Calculated properties

## ThHg2 in P63/mmc, -3.6% biaxial strain in the (10-10) plane
LAK results
theoretical Eg: 0.00 eV

## BaBrI in F-43m, P = 8 GPa
GW (G₀W₀@PBEsol) results
theoretical Eg: 5.54 eV
observed: BaBrI (Pnma) at ambient pressure: optical gap = 5.35 eV (exciton peak in VUV luminescence excitation spectrum)

## HfMoN2 in Pnnm
PBE results
theoretical Eg: 0.00 eV

## WMoTe₄ in P-6m2, +4.5% biaxial strain parallel to (0001), zero out-of-plane strain
GW (G₀W₀@LDA) results
theoretical Eg: 0.69 eV

## FeSi-type ruthenium monosilicide, -1.5% [111] uniaxial strain
rSCAN results
theoretical Eg: 0.27 eV
observed: unstrained RuSi (P213): band gap = 0.26 eV (electrical transport)

## Pb₂SnTiO₆ in P4mm
B3LYP results
theoretical Eg: 3.86 eV

## MgZnO₂ in P-4m2
PBEsol results
theoretical Eg: 1.71 eV
observed: MgZnO2 (alloy, P63mc): band gap = 4.5 eV (film)

## aluminum nitride (AlN) in P6₃/mmc
HSE06@PBE results
theoretical Eg: 6.21 eV
observed: AlN (2H, P63mc): band gap = 6.2 eV (300 K)

## InGaN₂ in P3m1
PW91 results
remark: doubtful: the gap is so narrow that the bands may be crossed or inverted
theoretical Eg: 0.06 eV
observed: In0.5Ga0.5N (alloy, wurtzite, P63mc): band gap = 1.75 eV (film, 295 K, optical absorption)

## Al₄P₂AsSb in Pmm2, +1.5% [001] uniaxial strain
PBE0@PBE results
theoretical Eg: 1.66 eV

## wurtzite gallium antimonide, -1.5% [11-20] uniaxial strain
r²SCAN results
remark: doubtful: the cell may not be fully relaxed
theoretical Eg: 0.41 eV
observed: GaSb (P63mc): band gap = 0.84 eV (nanostructure, monochromated valence EELS onset)

## Pd₂Ge in P6₃/mmc, P = 3 GPa
r²SCAN results
theoretical Eg: 0.00 eV

## Cu₂ScGaO₄ in P-3m1, P = 3 GPa
HSEsol results
theoretical Eg: 2.62 eV

## zinc(II) oxide (ZnO)
HSE06@PBE results
theoretical Eg: 2.47 eV
observed: band gap = 3.35 eV (hexagonal)

## Ti2SSe3, sheet
HSE06 results
theoretical Eg: 0.00 eV

## CsKPtF₆ in F-43m, uniaxial strain ∥ [111]: +3%, transverse dimensions constant
B3LYP results
theoretical Eg: 5.12 eV

## Ga₃SbN₄ in P-43m
PBEsol results
theoretical Eg: 0.00 eV

## In₃AlSb₄ in Pmm2, -0.75% (100) biaxial strain
revTPSS results
theoretical Eg: 0.41 eV

## silver(I) nitrate (AgNO₃) in R-3c
HSE06@PBE results
theoretical Eg: 3.46 eV

## Hf₂Ti₂VN₅ in Imm2
vdW-DF results
theoretical Eg: 0.00 eV

## Ba2Nb2O7 in Cmc21
HSE06@PBE results
theoretical Eg: 4.52 eV

## Ni₆MoSi₆ in P6/mmm, +2.4% (0001) biaxial strain
PBE results
theoretical Eg: 0.00 eV

## VWSe₅ in Pmn2₁, P = 2.5 GPa
HSE06 results
remark: doubtful: the step to a band edge, which was taken from another method's bands, may not hold here
theoretical Eg: 0.94 eV

## Fe₇Co₆Ni in P2/m, -1% (001) biaxial strain
r²SCAN results
theoretical Eg: 0.00 eV

## zirconium dioxide (ZrO₂) in P4₂/nmc, +3.6% [110] uniaxial strain
PBEsol results
theoretical Eg: 3.62 eV
observed: unstrained ZrO2 (tetragonal, P42/nmc): band gap = 5.8 eV

## Cu₂ZnSiTe₄ in I-42m, P = 4 GPa
PBEsol results
theoretical Eg: 0.30 eV
observed: Cu2ZnSiTe4 (stannite, I-42m) at ambient pressure: band gap = 1.47 eV (300 K, direct)

## GaS, sheet, +0.8% uniaxial strain along a shortest lattice vector
SCAN results
theoretical Eg: 2.95 eV

## SnMgO₂ in P4mm
HSE06@PBE results
theoretical Eg: 2.24 eV

## SiGe in I-4m2, -2.4% (001) biaxial strain
PBE results
theoretical Eg: 0.40 eV
observed: Si0.5Ge0.5 (alloy, amorphous): optical gap = 1.45 eV (film, hydrogenated a-Si,Ge:H, about 50 at.% Ge, glow discharge, Tauc plot)

## AgGaOS in P3m1, P = 7.5 GPa
r²SCAN results
theoretical Eg: 0.00 eV

## Pt3Cd3In2 in Pmm2, -1.5% uniaxial strain along [010]
PBE results
theoretical Eg: 0.00 eV

## Cd2SSe in P3m1
PBE+D3 results
theoretical Eg: 0.72 eV